DFT results

[PBE+D3(BJ)] WMo3S7Se [P3m1], +2% biaxial strain in the (0001) plane, other dimensions held (remark: doubtful: the gap is so narrow that the bands may be inverted): electron effective mass m* = 0.62 m₀
[PBE] AlC2GaMn4 [P-6m2] (remark: doubtful: it includes the strain energy of another functional's geometry): formation energy = -0.20 eV atom⁻¹
[PBEsol] BaHfMgO6Ti [F-43m]: V/N = 12.7 A^3/atom
[PET-OMat-S (machine-learned potential)] MoS4Ta, ultrathin sheet: formation energy = -0.97 eV atom⁻¹
[PBEsol] C2SiW [P3m1]: minimum optical phonon frequency ω_min at the Γ point (imaginary modes negative) = 57.74 cm^-1
[PET-OMat-S (machine-learned potential)] Se5TiW [Pmn21], at 2.5 GPa: V/N = 28.8 A^3/atom
[TASK] Al2O3 [R3m]: calculated direct gap Eg,dir = 6.434 eV; vs lab value: Al2O3 (corundum, R-3c): band gap 9.1 eV (300 K, normal-incidence specular reflectance)
[PET-OMAD-S (machine-learned potential)] Ga3P2Sb [P3m1], -2% biaxial strain in the (0001) plane: V/N = 22.0 A^3/atom
[PBE] hexavanadium tridecaoxide (V6O13) [C2/m], -1% biaxial strain in the (001) plane: unit-cell parameter a = 11.82 Å, lattice constant b = 3.643 Å, length of lattice vector c = 10.36 Å, density ρ = 3.891 g cm⁻³, average nearest-neighbor distance = 1.754 Å, d_min(O–first shell) = 1.642 Å; vs lab value: V6O13 (C2/m): a = 11.922, b = 3.68, c = 10.138 Å (on the paper's own axes); unstrained V6O13 (monoclinic, C2/m): density 3.9 g/cm³
[SCAN] Pb2TiSnO6 [P4/mmm] (remark: doubtful): electron effective mass m* = 0.76 m₀
[r²SCAN] zirconium nitride chloride (ZrNCl), ultrathin sheet: unit-cell parameter a = 3.615 Å, average nearest-neighbor distance = 2.344 Å, thickness d from the bottommost to the topmost atom = 6.231 Å, d_min(Zr–first shell) = 2.136 Å, longest Zr–neighbour distance in the first coordination sphere = 2.168 Å
[PBE] ordered InP0.6As0.4 [I-4m2], -0.5% uniaxial strain along [100]: V/N = 27.6 A^3/atom
[PBE] CuLi2Mn3O8 [R-3m] (remark: doubtful): V/N = 10.0 A^3/atom
[GFN1-xTB (tight binding)] MoNbS4 [P2/m]: density of states N(E) averaged over approximately EF ± 0.2 eV = 0.751 states/eV per atom
[PBE] ordered Sn0.125Si0.875C [R3m]: electron effective mass m* = 0.44 m₀
[PBE] Al2Mn2Y [Imma]: net magnetization = 0.00 μ_B/atom
[PBEsol] WRuO4 [Cmmm], +2% biaxial strain in the (010) plane: longest Ru–neighbour distance in the first coordination sphere = 2.056 Å, lattice strain Δd/d0 of the (010) planes = -0.772 %
[SevenNet-0 (machine-learned potential)] FeS4Ti2 [C2/m], +3% biaxial strain in the (001) plane: V/N = 16.6 A^3/atom
[HSE06] BiNa3Se3 [P213], at 0.5 GPa: calculated direct gap Eg,dir = 2.625 eV
[PET-MAD-S 1.6+D3(BJ) (machine-learned potential)] ordered Ga0.125Al0.875P [R3m] (remark: without LO-TO splitting): highest Γ-point phonon frequency = 488 cm^-1
[PBEsol] Al2InN5Sc2 [Immm]: minimum optical phonon frequency ω_min at the Γ point (imaginary modes negative) = -120.2 cm^-1
[r²SCAN] Ti2SSe3, sheet, on the lattice of Sn2SSe3: average nearest-neighbor distance = 2.439 Å, thickness d from the bottommost to the topmost atom = 2.939 Å, mean bond length between the Ti site and its 6 nearest neighbours = 2.604 Å
[PBE+D3(BJ)] Sb2TeSe [P3m1], on the lattice of Bi2TeSe: single-crystal elastic constant C44 = 19.82 GPa
[PET-OMAD-S (machine-learned potential)] cubic BaZrO3 [Pm-3m], +0.8% uniaxial strain along [111]: energy relative to the unstrained structure = 0.602 meV atom⁻¹, uniaxial tensile stress (negative in compression) = 1.640 GPa